First-principles data

Crystal; Symmetry; System; Functional; Remark; Result; measured
WTiMo2Se8; Imm2; -; LDA; -; D(E) averaged from about 0.4 eV below to about 0.4 eV above EF 0.343 states/eV per atom; -
Au2Cu3NiGa2; Amm2; keeping the Au2Cu3NiSn2 lattice; r²SCAN; -; "avg. NN distance rNN 2.615 Å; mean Ga-site bond distance (CN = 12) 2.809 Å"; -
Sr3ScPt4; P4/mmm; -; SevenNet-0 (machine-learned potential); -; "G_VRH 15.96 GPa; Hill-averaged Young's modulus 43.85 GPa; second-order elastic constant C11 71.97 GPa; second-order elastic constant C12 48.99 GPa; second-order elastic constant C13 46.75 GPa; second-order elastic constant C33 95.12 GPa"; -
Lu3TiO; P4/mmm; keeping the Gd3TiO lattice; HSE; -; net magnetic moment μ 0.6 Bohr magnetons per atom; -
TaFeNi2; I4/mmm; -; BEEF-vdW; -; "D(E) averaged from about 0.2 eV below to about 0.2 eV above EF 0.752 states/eV per atom; avg. Fermi velocity vF 2.920 10⁵ m/s; spin polarization ratio near the Fermi energy -56.63 %; maximum spin magnetic moment on a single atom 1.903 μ_B; relative energy vs. the Amm2 polymorph -1.40 meV/atom"; -
Rb3NbTe4; I-43m; -; HSE; -; "mass density 4.038 g/cc; avg. NN distance rNN 2.999 Å; cell length a 8.909 Å; mean Nb-site bond distance (CN = 4) 2.616 Å"; -
Sc6NiPt3Cu6; P-6; at 6 GPa; r²SCAN; -; D(E) averaged from about 0.4 eV below to about 0.4 eV above EF 0.636 states/eV per atom; -
Pb2MnZnO2SeS; P3m1; -; SOGGA; doubtful: it includes the strain energy of another functional's geometry; heat of formation -0.8 eV atom⁻¹; -
FeIn2S4; I-4; -; r²SCAN; -; "cell length a 5.579 Å; cell parameter along the c axis 10.99 Å; mass density 4.016 g/cc; avg. NN distance rNN 2.378 Å; shortest Fe–neighbor distance in the first coordination shell 2.336 Å; longest Fe–X distance (X = first-shell neighbor) 2.336 Å"; FeIn2S4 (indite, Fd-3m): density 4.59 g/cm³
Li2HgSiS2Se2; Fmm2; -; r²SCAN; -; "G_VRH 18.16 GPa; Hill-averaged Young's modulus 47.38 GPa; isotropic Poisson ratio (VRH) 0.305; aggregate compressional wave velocity VP 3.865 km s⁻¹; transverse acoustic velocity vT in polycrystalline form 2.049 km s⁻¹"; -
MgAgAs-type TiPtGe; -; (110)-plane biaxial strain: +2.4%; r²SCAN; -; "hole effective mass (harmonic mean over directions) 0.588 m_e; elastic strain energy 16.92 meV/atom; average in-plane stress (σxx + σyy)/2 (tensile > 0) 6.202 GPa"; -
YLuH2O2S2; Pm; -; r²SCAN; -; hole effective mass (harmonic mean over directions) 1.006 m_e; -
Ti2WS2Se4; P3m1; -; rev-vdW-DF2; -; heat of formation -0.9 eV atom⁻¹; -
BaCaMnO4; Fmm2; -; r²SCAN; -; heat of formation -2.7 eV atom⁻¹; -
Ba2GaVO6; Fm-3m; -; PET-MAD-S 1.6 (machine-learned potential); -; bulk modulus K 170 GPa; -
Ta4ReS10; Cm; -; GGA-PBEsol; doubtful: it includes the strain energy of another functional's geometry; heat of formation -1.1 eV atom⁻¹; -
Mn3Si; Pm-3n; at 2 GPa; r²SCAN; doubtful; atomic volume 11 A^3/atom; Mn3Si (Fm-3m) at ambient pressure: volume 11.67 Å³/atom (diffraction)
LaZn2GaAl; Imm2; -; GGA-PBEsol; -; atomic volume 19 A^3/atom; -
CS2; Pnma; -; r2SCAN+D3(BJ); -; hole effective mass (harmonic mean over directions) 1.605 m_e; -
BAl3As2P2; Pm; -; GGA-PBEsol; -; atomic volume 19 A^3/atom; -
C5H4N2S2; P21/m; -; HSE12s; -; theoretical minimum direct band gap 1.586 eV; -
Hg2Be3S4Se; I-4m2; -; PET-MAD-S 1.6 (machine-learned potential); -; "G_VRH 36.62 GPa; Hill-averaged Young's modulus 94.60 GPa; second-order elastic constant C11 129.4 GPa; second-order elastic constant C12 30.74 GPa; second-order elastic constant C13 60.39 GPa; second-order elastic constant C33 121.8 GPa"; -
BaIrSn; P4/nmm; keeping the BaIrGe lattice; HSE; -; D(E) averaged from about 0.2 eV below to about 0.2 eV above EF 0.531 states/eV per atom; -
Pb4Nb2O9; P63/m; keeping the Ba4Nb2O9 lattice; HSE; -; theoretical minimum direct band gap 3.638 eV; -